Computed values

Compound & Symmetry & Case & Functional & Remark & Result & experimental value \\
\hline
Al6 Fe1 Si2 & P6̄2m, no. 189 & - & r2SCAN+DMFT at 600 K with a fixed double counting & - & DMFT magnetic-ion character of the band-edge states (lesser of the two edge values, 0 if there is no gap or a broad band defines it) 0.00 %; average long-lived magnetic moment of the Fe atoms from DMFT 0.26 μ_B & - \\
Na2 S4 Si1 Sr1 & I4̄2m, no. 121 & - & diffusion Monte Carlo on cohesion (with LDA's fixed nodes) & - & DMC cohesive energy 4.02 eV/atom & - \\
Mg4 Rb1 Sn3(100) surface & P4/mmm, no. 123 & - & r²SCAN & - & surface energy per unit area 0.60 J m⁻² & - \\
F6 Mg2 Mn1 & P4₂/mnm, no. 136 & double counting: following, bands: r2scan, kelvin: 600 & r2SCAN+DMFT at 600 K, paramagnetic & - & largest persistent on-site moment along one axis in the paramagnetic DMFT solution 4.93 μ_B; largest equal-time local moment ⟨m_z²⟩^(1/2) from dynamical mean-field theory (DMFT) 4.93 μ_B & - \\
YBCO-124 (Ba2YCu4O8) & - & - & r²SCAN & - & magnetic moment 0.00 μ_B/atom & - \\
Dy1 Ge1 Ni1 & Pnma, no. 62 & - & r2SCAN+DMFT at 600 K with a fixed double counting, paramagnetic & 4f levels left out; 4f moments left out & theoretical paramagnetic-phase band gap from dynamical mean-field theory 0.0 eV; mass renormalisation factor within DMFT 1.20; electronic specific heat coefficient γ per formula unit from dynamical mean-field theory 5.1 mJ/(mol K²); largest equal-time local moment ⟨m_z²⟩^(1/2) from dynamical mean-field theory (DMFT) 1.00 μ_B; largest persistent on-site moment along one axis in the paramagnetic DMFT solution 0.10 μ_B & - \\
Co5 Mg1 Ti4(101̄4) surface & R3̄m, no. 166 & - & GGA-PBEsol & - & surface energy per unit area 2.23 J m⁻² & - \\
Co4 Mg1 Tb1(111) surface & F4̄3m, no. 216 & - & r²SCAN & - & surface energy per unit area 1.62 J m⁻² & - \\
Ge1 Mn7 N2 & P4/mmm, no. 123 & - & r2SCAN with spin-orbit coupling in second variation & - & orbital moment m_L of the most magnetic atom calculated with r²SCAN 0.001 μ_B & - \\
theophrastite (nickel hydroxide) & - & - & r2SCAN+U+rVV10 & - & maximum atomic magnetic moment μ_max 1.72 μ_B; μ_0M 0.00 T; FM stabilisation energy against the most favourable competing order -1 meV per magnetic atom & ordered moment 2 μB (beta, brucite type, powder, for Ni, neutron diffraction) \\
Ge1 Sc1 Se3 & R3̄, no. 148 & - & r²SCAN & - & magnetic moment 0.00 μ_B/atom & - \\
Fe4Pt & R-3m & double counting: fixed, bands: pbesol, kelvin: 600 & PBEsol+DMFT at 600 K with a fixed double counting & - & DMFT magnetic-ion character of the band-edge states (lesser of the two edge values, 0 if there is no gap or a broad band defines it) 0.00 %; average long-lived magnetic moment of the Fe atoms from DMFT 2.30 μ_B & - \\
Sr3Fe3TaSi2O14 & P321 & - & derived from the RPA on the spins' coupling (on r2SCAN+U's orbitals) & - & RPA stabilization energy of the lowest antiferro- or ferrimagnetic order over FM 17 meV per magnetic atom & - \\
Na1 O3 Pb1 Rb1 & P2₁/m, no. 11 & - & r2SCAN+rVV10 & - & magnetic moment 0.00 μ_B/atom & - \\
osbornite (titanium nitride) & - & - & isotropic Eliashberg theory in r2SCAN & - & superconducting critical temperature T_c (isotropic Migdal–Eliashberg, r2SCAN) 11.6 K & superconducting temperature 5.8 K (B1 (NaCl), maximum reported, may be off-stoichiometric) \\
L21 Co₂TiSn & - & - & PBEsol+DMFT at 600 K with a fixed double counting & - & DMFT magnetic-ion character of the band-edge states (lesser of the two edge values, 0 if there is no gap or a broad band defines it) 0.00 % & - \\
S2 Sc3 & R3̄m, no. 166 & - & r²SCAN & the magnetic order is undecided & maximum atomic magnetic moment μ_max 0.31 μ_B; μ_0M 0.00 T; magnitude of the spin polarization at the Fermi level 0.00 %; FM stabilisation energy against the most favourable competing order -2 meV per magnetic atom & - \\
LiC₃O₃N₃H₃Cl & R3m, no. 160 & - & diffusion Monte Carlo on cohesion (with LDA's fixed nodes, against r2SCAN) & - & DMC correction to E_coh -0.02 eV/atom & - \\
B2 ScIr & - & - & r²SCAN & - & atomic volume 16.6 A^3/atom & volume 16.48 Å³/atom (diffraction) \\
Cd1 Mg2 Te3 & Cc, no. 9 & - & G0W0@r2SCAN & - & theoretical E_g,dir − E_g (G0W0, no excitonic effects) 0.00 eV & - \\
Zr2VC3 & Immm & - & r²SCAN & - & modulus of elasticity in shear 175 GPa; Young modulus 424 GPa & - \\
Ti3Zn3C & Fd-3m & (311) surface & r²SCAN & - & surface energy per unit area 2.20 J m⁻² & - \\
orthorhombic lanthanum indate & Pnma, no. 62 & - & r²SCAN & - & atomic volume 14.1 A^3/atom & volume 13.97 Å³/atom (295 K, diffraction) \\
Mn3Pd7 & C2/m & (310) surface & r²SCAN & - & surface energy per unit area 1.69 J m⁻² & - \\
K2B4O7 & P-1 & - & r²SCAN & - & ΔE_f -2.57 eV/atom & K2B4O7 (phase not stated): formation enthalpy -796.9 kcal/mol, or -2.658 eV/atom (polycrystal, 298 K, solution calorimetry) \\
Sc3VO6 & R-3 & - & r2SCAN+U & - & atomic volume 11.5 A^3/atom & - \\
TcIr & P-6m2 & - & r²SCAN & - & atomic volume 14.1 A^3/atom & - \\
h-ScRuSi & - & - & r2SCAN, quasi-harmonic to first order & - & r²SCAN orientation-averaged coefficient of linear thermal expansion at 300 K 8.2 ×10⁻⁶ K⁻¹; linear thermal expansivity α averaged from 300 K to 1000 K using the r2SCAN meta-GGA 9.1 ×10⁻⁶ K⁻¹; r2SCAN Grüneisen parameter γ at 300 K 1.68; thermal pressure coefficient αK_T at 300 K calculated with r²SCAN 4.00 MPa/K & - \\
stannite CuZn₂InS₄ & I4̄2m, no. 121 & - & r²SCAN & - & magnetic moment 0.00 μ_B/atom & - \\
CdGa4As4S & R3m & - & r²SCAN & - & ρ_calc 5.17 g cm⁻³; decomposition energy ΔE_d (compound minus competing phases) 7 meV atom⁻¹; cohesion energy 3.20 eV/atom & - \\
Al2GeTe & I-42d & (110) surface & r²SCAN & - & surface energy per unit area 0.68 J m⁻² & - \\
Cr2 O6 Pd1 & Pnnm, no. 58 & - & r2SCAN+U & - & ρ_calc 5.50 g cm⁻³; decomposition energy ΔE_d (compound minus competing phases) 54 meV atom⁻¹ & - \\